Q: What does GGA-PBEsol give for a neutral Ga-on-In antisite (site 2 of 4) in a sheet of In4Ga2Se5S (36-atom cell)?
A: The thickness between the outermost atoms is 5.377 angstrom, the mean outward relaxation of the nearest neighbours around the defect is -0.159 angstrom and the greatest distance moved by any host atom is 0.179 angstrom.

Q: What does PBE+D3(BJ) give for SnGe2S3Se3 in P31m?
A: The lattice parameter along the a axis is 6.222 angstrom, the c-axis length is 5.910 angstrom, the density is 5.003 g cm⁻³, the mean NN distance is 2.509 angstrom and the mean interlayer distance is 5.910 angstrom.

Task: estimate the PET-OMat-S (machine-learned potential) result for the (100) facet of K₂HgO₂ in No. 139 (7.8 Å slab).
Answer: surface energy σ 0.34 J/m2

Q: What does PET-MAD-S 1.6 (machine-learned potential) give for CuZnS2 in P3m1?
A: The enthalpy of formation is -0.62 eV/atom.

Task: estimate the SCAN result for the (001) facet of rutile tin dioxide in No. 136 (4.8 Å slab).
Answer: IP 6.58 eV
Experimentally, SnO2 (P42/mnm) has an ionisation energy of 7.9 eV (valence band maximum relative to vacuum).

Task: estimate the MS2 result for a neutral interstitial N atom in antifluorite diberyllium boride in No. 225 (in the beryllium-rich limit, using a cell of 48 atoms) (remark: doubtful: it includes the strain energy of another functional's geometry).
Answer: formation energy -2.30 eV

Q: What does GGA-PBEsol give for Sr2HfZrO6 in I4/m?
A: The enthalpy of formation is -3.46 eV/atom.

Q: What does r2SCAN+rVV10 give for Heusler TiCo₂Sn in No. 225?
A: The DOS within ~0.4 eV of E_F is 0.238 states/eV per atom, the spin polarization P close to the Fermi level is 83.10 % and the largest local magnetic moment (spin contribution) is 1.210 μ_B.
Experimentally, it has an ordered moment of 1.03 μB (for Co, Moment per Co).

Q: What does PET-OMat-S (machine-learned potential) give for CoRu₂Al₃ in No. 164?
A: The RuAl–CoAl mixing energy (Pm-3m endmembers as reference) is -7.734 meV per atom.

Q: What does GGA-PBE give for a neutral interstitial H atom in PbFCl-type BaFCl (periodic cell with 24 atoms)?
A: The total magnetic moment per cell is 1 μ_B.

Task: estimate the LDA result for a (100) film of AlSb (about 14 Å thick).
Answer: E_vac − E_F 4.34 eV

Task: estimate the GGA-PBEsol result for Zr₂Ti₃ in No. 8.
Answer: lattice parameter along the a axis 10.97 angstrom, b-axis length 3.043 angstrom and c-axis length 11.43 angstrom

Task: estimate the GGA-PBE result for the (10-10) surface of VNbC2 in R-3m (4.4 Å film).
Answer: DOS within ~0.2 eV of E_F 0.526 states/eV per atom

Task: estimate the SevenNet-l3i5 (machine-learned potential) result for Na₂LiN₃O₆ in No. 44.
Answer: highest Γ-point phonon frequency of the simulation cell 1324 1/cm

Task: estimate the r²SCAN result for the (100) facet of hafnium oxide in No. 12 (18.9 Å slab).
Answer: mean NN distance 1.976 angstrom, film thickness (nucleus to nucleus) 18.45 angstrom and smallest interatomic separation 1.863 angstrom

Task: estimate the GGA-PBE result for a neutral Li interstitial in Sn2GeSi in P3m1 (36-atom cell).
Answer: DOS within ~0.4 eV of E_F 0.291 states/eV per atom

Task: estimate the r²SCAN result for SiSn in No. 40.
Answer: DOS within ~0.4 eV of E_F 0.343 states/eV per atom

Task: estimate the HSE result for a 2D sheet of HfSSe (remark: doubtful).
Answer: IP 7.10 eV

Q: What does GGA-PBEsol give for the (10-10) facet of hcp aluminum in No. 194 (12.3 Å slab)?
A: The surface energy σ is 0.98 J/m2.
As measured, Al (fcc, Fm-3m) has a mean surface energy of 1.14 J/m².

Q: What does GGA-PBE give for a neutral vacant Al site (site 2 of 2) in GaScAl₂O₆ in No. 146 (periodic cell with 40 atoms)?
A: The mean outward relaxation of the nearest neighbours around the defect is 0.215 angstrom and the greatest distance moved by any host atom is 0.254 angstrom.

Q: What does GGA-PBE give for Si₃GeSn₂ in No. 156 (remark: without LO-TO splitting)?
A: The highest phonon wavenumber at q = 0 (without LO–TO splitting) is 390 1/cm.

Task: estimate the rev-vdW-DF2 result for a 2D sheet of indium(I) iodide in No. 63 (3-layer).
Answer: electron affinity 3.38 eV

Task: estimate the PBE+D3 result for SnGeSi₆C₈ in No. 8 (remark: doubtful).
Answer: electron band mass 0.30 m_0

Task: estimate the GGA-PBE result for the (100) surface of GeSiO4 in Pmn21 (5.6 Å film) (remark: doubtful: it includes the strain energy of another functional's geometry).
Answer: surface energy σ 0.65 J/m2